r2SCAN predicts that Ca3As2F4 in Pmm2 has a cell volume per atom of 17.1 Å³ per atom.

r2SCAN+rVV10 gives ZnBeTe2 in P-4m2 a cell volume per atom of 25.2 Å³ per atom.

HSE06 predicts that LaBiO3 in R3c has a cell volume per atom of 17.8 Å³ per atom.

r2SCAN predicts that LiBi2VO6 in R3 has a cell volume per atom of 12.4 Å³ per atom.

r2SCAN predicts that Sr4YN3 in R-3m has a cell volume per atom of 24.9 Å³ per atom.

optB86b-vdW gives trifluorosulfonium tetrafluoroborate in F23 a cell volume per atom of 19.8 Å³ per atom. Measurements on (SF3)(BF4) (Pnma) find a volume of 13.77 Å³/atom (diffraction).

rev-vdW-DF2 gives AlSb(BO3)2 in C2 a cell volume per atom of 13.0 Å³ per atom.

HSE06 gives BeGeN2 in Pna2_1 a cell volume per atom of 9.1 Å³ per atom.

HSE06 predicts that CuAlAs4 in Pc has a cell volume per atom of 22.8 Å³ per atom.

vdW-DF-cx gives tetraindium tritelluride in R-3m a cell volume per atom of 29.8 Å³ per atom. In experiments on In4Te3 (Pnnm), the volume is 31.62 Å³/atom (diffraction).

r2SCAN+rVV10 gives Ti3Sn in Pm-3m a cell volume per atom of 18.2 Å³ per atom.

r2SCAN gives CaV4O11 in C2/m a cell volume per atom of 12.9 Å³ per atom.